First-principles data

r2SCAN+rVV10 gives AlB2N3 (Cm, no. 8) an average volume per atom of 8.6 Å³ per atom. r2SCAN+rVV10 predicts that CsMg2Cd2P3 (R-3m, no. 166) has an average volume per atom of 25.1 Å³ per atom. vdW-DF-cx predicts that V2NiPt2Pd (Pmm2) has an average volume per atom of 13.5 Å³ per atom. AM05 predicts that KZrAsO5 (C2/c) has an average volume per atom of 14.7 Å³ per atom. r2SCAN+SOC predicts that ZrHfZn (I4mm) has an average volume per atom of 19.9 Å³ per atom. DFT (PBEsol) gives CNb2 (P-3m1) an average volume per atom of 13.8 Å³ per atom. r2SCAN meta-GGA gives Mn4Al3In (I4/mmm) an average volume per atom of 14.6 Å³ per atom. r2SCAN meta-GGA predicts that NaVTe3 (C222_1, no. 20) has an average volume per atom of 30.3 Å³ per atom. DFT-LDA predicts that Li2AlInSe4 (I-4, no. 82) has an average volume per atom of 23.5 Å³ per atom. HSE03 predicts that Ga3In2N4Sb (Cm, no. 8) has an average volume per atom of 15.5 Å³ per atom. OFR2 gives TiNbGe (I4/mmm) an average volume per atom of 16.7 Å³ per atom. SevenNet-l3i5 (machine-learned potential) predicts that SrAl2Ge2O8 (P-3, no. 147) has an average volume per atom of 15.1 Å³ per atom. GFN1-xTB (tight binding) predicts that Ge2Si5C (Amm2, no. 38) has an average volume per atom of 19.7 Å³ per atom. DFT (PBEsol) predicts that Ti6Nb2VZn3 (Cmmm, no. 65) has an average volume per atom of 15.6 Å³ per atom. DFT-LDA predicts that Mg2Si (Fm-3m) has an average volume per atom of 20.5 Å³ per atom. In experiments on it, the volume is 21.34 Å³/atom (diffraction). PET-OMAD-S (machine-learned potential) gives Hg2Zn2Se3S (C2, no. 5) an average volume per atom of 24.4 Å³ per atom. MACE-MPA-0 (machine-learned potential) gives B5Bi2As2Sb (R3m, no. 160) (+2% equibiaxial strain in (0001)) an average volume per atom of 17.7 Å³ per atom. r2SCAN meta-GGA gives Cd3PBrI2 (Pm, no. 6) (-1.5% uniaxial deformation along [010]) an average volume per atom of 35.3 Å³ per atom. DFT-LDA predicts that IrPb (Cmcm, no. 63) has an average volume per atom of 20.4 Å³ per atom. When IrPb (P63/mmc) is measured, the volume is 19.21 Å³/atom (diffraction). MACE-MPA-0+D3(BJ) (machine-learned potential) gives 27R-SiC (R3m, no. 160) (+1.6% equibiaxial strain in (0001)) an average volume per atom of 10.7 Å³ per atom. Experiment gives unstrained SiC (27-layer polytype, R3m) a volume of 10.34 Å³/atom (diffraction). HSE06 hybrid DFT predicts that RbAuS (Cmcm) has an average volume per atom of 31.6 Å³ per atom. As measured, it has a volume of 29.63 Å³/atom (diffraction). DFT (PBEsol) predicts that Pb3SnSe3Te (R3m, no. 160) has an average volume per atom of 29.0 Å³ per atom. WC gives SrTiBr6 (R-3m, no. 166) an average volume per atom of 45.4 Å³ per atom. DFT-LDA predicts that Cd2SnSiAs4 (I-42m, no. 121) has an average volume per atom of 25.2 Å³ per atom. DFT (PBEsol) predicts that Hf3Rh6Zn2Ga (Immm, no. 71) has an average volume per atom of 14.9 Å³ per atom. DFT (PBEsol) predicts that V3Cu (Cmmm) (at 5 GPa) has an average volume per atom of 12.2 Å³ per atom. r2SCAN meta-GGA gives Ga2Se5 (I4/m) an average volume per atom of 25.3 Å³ per atom. DFT-LDA gives W3MoS4Te4 (P3m1, no. 156) an average volume per atom of 20.2 Å³ per atom. r2SCAN meta-GGA gives PdIn (Pm-3m) (+0.75% uniaxial strain along [111]) an average volume per atom of 17.5 Å³ per atom. r2SCAN+D3(BJ) predicts that Sr2Zn3Ge (Pmm2, no. 25) has an average volume per atom of 24.5 Å³ per atom. DFT (PBEsol) gives In3Ga2AlAs6 (P3m1, no. 156) an average volume per atom of 25.4 Å³ per atom. r2SCAN+SOC gives Al5P2AsBi2 (C2, no. 5) an average volume per atom of 25.0 Å³ per atom.